BiMn2VO7 [Cm], +1% biaxial strain in the (001) plane by PBE+U -> maximum site-projected spin moment 3.870 Bohr magnetons
CdMn₃Te₄ [P3̄m1], P = 1.5 GPa by DFT (PBE) -> maximum site-projected spin moment 3.953 Bohr magnetons
W₃Mo [P2/m] by DFT (PBEsol) -> lattice parameter a 2.737 angstrom, b-axis lattice constant 4.445 angstrom, length of lattice vector c 5.221 angstrom, mass per unit volume 17.19 g cm⁻³, mean distance to the closest neighbouring atom 2.724 angstrom, lattice parameter β (conventional cell) 100.1 degrees
TaNiAl₂ [I4̄m2] by rSCAN -> density of states within about 0.2 eV of the Fermi energy 0.716 states/eV per atom, mean Fermi velocity ⟨v_F⟩ 3.389 10⁵ m/s
Ru₃AuAlB₇ [Pm], (001) plane strained biaxially by -2% by PET-MAD-S 1.6 (machine-learned potential) -> atomic volume 10.3 A^3/atom
TiNb₂MoCo₈ [P4̄m2] by rev-vdW-DF2 -> magnetic moment 0.24 μB per atom
cubic perovskite BaMoO₃ by DFT (PBEsol) -> atomic volume 12.9 A^3/atom
L12 Fe₃Pt [Pm3̄m] by DFT (PBE) -> magnetic moment 2.13 μB per atom [experimental value: saturation moment per atom = 2.15 μB]